Benchmark for CeAlSi (I41md)

Lattice constant c. Calculations give 14.53 Å with PBEsol. Experiment gives 14.571 Å (powder X-ray diffraction).

Lattice constant a. Calculations give 4.147 Å with PBEsol. In the lab it is 4.251 Å (powder X-ray diffraction).